Simulation summary

We ran DFT-HSE06 on Mg2ZnO3 (I4/mmm, No. 139) and found that its calculated band gap is 4.25 eV.
When ScCoIr2B2 (Cccm) (+2% biaxial strain in the (010) plane) is calculated with DFT-r2SCAN (remark: without LO-TO splitting), the highest zone-center phonon frequency is 782 cm-1.
When CuGaS2 (P63/mmc) is calculated with DFT-r2SCAN, the formation energy is -0.48 eV/atom.
We ran DFT-HSE06 on CoRh2Zn (Cmmm) (on the lattice of IrRh2Zn) and found that its density of states within about 0.2 eV of the Fermi level is 0.494 states/eV per atom, its spin polarisation near the Fermi level is -47.24 % and its largest spin moment on one atom is 2.338 μB.
We ran DFT-r2SCAN on Hf4RhCu (P4/mmm, No. 123) (same cell size and shape as Hf4RhAu) and found that its mean distance to the nearest neighbour is 2.873 Å and its mean distance from the Cu site to its 12 nearest neighbours is 3.012 Å.
When D019 Fe3Sn (ε_[1-100] = +0.5%, uniaxial) is calculated with HSE12, the density of states within about 0.2 eV of the Fermi level is 0.267 states/eV per atom, the spin polarisation near the Fermi level is -18.05 % and the largest spin moment on one atom is 3.169 μB. Measurements on unstrained Fe3Sn (P63/mmc) find an ordered moment of 2.2 μB (for Fe, saturation magnetisation).
We ran DFT-PBEsol on LaRu2RhB2 (Cmmm, No. 65) and found that its calculated band gap is 0.00 eV.
When Pb3CdSnS5 (R3m, No. 160) (+1% uniaxial deformation along [0001], cell otherwise fixed) is calculated with DFT-PBEsol, the energy relative to the unstrained cell is 0.683 meV/atom and the uniaxial stress, positive in tension is 0.908 GPa.
When Cs3F2Br (P-3m1) (-1.5% biaxial strain in the (10-10) plane) is calculated with DFT-r2SCAN, the energy relative to the unstrained cell is 1.275 meV/atom and the mean in-plane stress, positive in tension is -0.420 GPa.
We ran DFT-r2SCAN on La4AlGa3 (Cm) (+1% biaxial strain in the (001) plane) (remark: without LO-TO splitting) and found that its highest zone-center phonon frequency is 262 cm-1.
When BaSrBiF (P4/nmm, No. 129) is calculated with DFT-r2SCAN (remark: doubtful), the mean electronic relative permittivity is 6.511 and the long-wavelength refractive index (mean over directions) is 2.552.
When K3LuBr6 (R3, No. 146) is calculated with DFT-PBEsol (remark: without LO-TO splitting), the highest zone-center phonon frequency is 165 cm-1.
When Cu3AsS4 (P-43m, No. 215) (ε_[110] = +2%, uniaxial) is calculated with DFT-PBEsol (remark: without LO-TO splitting), the highest zone-center phonon frequency is 328 cm-1.
When Hg2Zn3STe4 (R3m, No. 160) is calculated with DFT-PBEsol, the volume is 28.6 Å³/atom.
When Ga4AlAs5 (I-4) is calculated with DFT-r2SCAN (remark: doubtful), the mean electronic relative permittivity is 10.74 and the long-wavelength refractive index (mean over directions) is 3.277.
We ran revPBE0 on In7As2Sb5 (R3m, No. 160) (ε_[11-20] = -1.5%, uniaxial) and found that its volume is 33.3 Å³/atom.
We ran AM05 on HfSn5Se12 (C2, No. 5) and found that its hole mass (harmonic mean over directions) is 1.473 m_e.
When BaReF6 (R-3) is calculated with DFT-r2SCAN, the formation energy is -3.05 eV/atom.
We ran DFT-r2SCAN on BaCu3O4 (Cmmm, No. 65) and found that its formation energy is -1.31 eV/atom.
When Ge3C (R3m, No. 160) is calculated with SCAN+rVV10, the volume is 17.0 Å³/atom.
When lithium aluminum disulfide (P-3m1, No. 164) is calculated with DFT-HSE06, the calculated band gap is 3.71 eV.
We ran MS-PBEl on Zr2Nb2VN5 (P3m1) and found that its calculated band gap is 0.00 eV.
We ran DFT-PBEsol on K2Tl3InCl6 (C2, No. 5) and found that its bulk modulus is 22 GPa.
When Pt5PdGe2Si (Amm2, No. 38) is calculated with DFT-HSE06, the density of states within about 0.2 eV of the Fermi level is 0.164 states/eV per atom.
When Hf2ZrSnSe8 (C2/m) is calculated with r²SCAN+rVV10, the density is 6.436 g/cm³, the mean distance to the nearest neighbour is 2.681 Å, the lattice constant a is 12.41 Å, the lattice constant b is 7.581 Å, the lattice constant c is 9.037 Å and the β of the conventional cell is 133.3 °.
When Ta2WO8 (Cm, No. 8) is calculated with DFT-PBEsol (remark: doubtful), the shortest distance from W to its first shell of neighbours is 1.768 Å and the longest distance from W to its first shell of neighbours is 2.107 Å.
We ran DFT-PBEsol on B4P2AsSb (R3m, No. 160) and found that its volume is 13.5 Å³/atom.
We ran DFT-PBEsol on ZnZrNi2 (P4/mmm, No. 123) and found that its lowest optical phonon at the zone centre (negative if imaginary) is 132.0 cm⁻¹.
We ran PBEsol+SOC on Fe2Co3Ni (P4mm, No. 99) and found that its net magnetic moment is 1.76 μB/atom.
When TiIrAl5 (P4/mmm) is calculated with DFT-PBEsol, the lowest optical phonon at the zone centre (negative if imaginary) is 142.4 cm⁻¹.
We ran DFT-r2SCAN on Hf2ScCu3Al6 (C2/m, No. 12) and found that its volume is 15.9 Å³/atom.
We ran DFT-HSE06 on LaScGe2O7 (C2, No. 5) and found that its volume is 13.7 Å³/atom.